Computed values

Crystal	Space group	System	Theory	Ionization energy [eV]	experimental value
gallium arsenide (GaAs)	-	(110) facet, d_slab = 16.3 Å	WC+SOC	4.87	ionisation energy 5.56 eV ((110) face)
YNbO4	P2/c	(001) surface, 10.5 Å film	BLYP	7.06	-
ferroelectric lithium tantalate	R3c	(112̄0) facet, d_slab = 10.3 Å	DFT (PBE)	6.76	-
ordered In₀.₅Ga₀.₅P₀.₅As₀.₅	Pm	(010) facet, d_slab = 14.2 Å	HSE06@PBE	5.41	-
Al4GeO8	C2/m	(001) surface, 7.6 Å film	PBE+D3	6.59	-
Al₄GaInSe₃Te₃	-	two-dimensional structure	revPBE	5.16	-
boron nitride (BN)	-	C substituting for N (CN) in a sheet, sublattice concentration 1/16	HSE06 hybrid DFT	6.50	-
In₄NP₃	R3m	(112̄0) facet, d_slab = 10.2 Å	PBE0	5.93	-
Al₂AsBi₂In	Cm	(010) facet, d_slab = 6.7 Å	DFT (PBEsol)	4.48	-
ordered GeS₀.₅Se₀.₅	P2₁/m	two-dimensional structure, 2L	HSE06@PBE	5.21	GeS0.5Se0.5 (alloy, Pnma): ionisation energy 5.6 eV (XPS)
2H-GaCuO2	P63/mmc	(10-10) surface, 13.1 Å film	DFT (PBE)	5.08	-
low cristobalite (silica)	-	(001) facet, d_slab = 10.7 Å	r²SCAN+D4	8.46	SiO2 (amorphous): ionisation energy 9.4 eV
PbSb2O6-type CaSb2O6	P-31m	(11-20) surface, 5.3 Å film	HSE06 hybrid DFT	8.08	-
corundum-type In2O3	R-3c	(0001) surface, 9.7 Å film	DFT-LDA	7.18	In2O3 (Ia-3): ionisation energy 8.15 eV
yellow thallium iodide	-	two-dimensional structure, 3L	HSE06@PBE	5.49	TlI (Cmcm): ionisation energy 5.6 eV (photoelectric emission)
SnGeSTe	R3m	(11-20) surface, 6.2 Å film	DFT (PBE)	4.45	-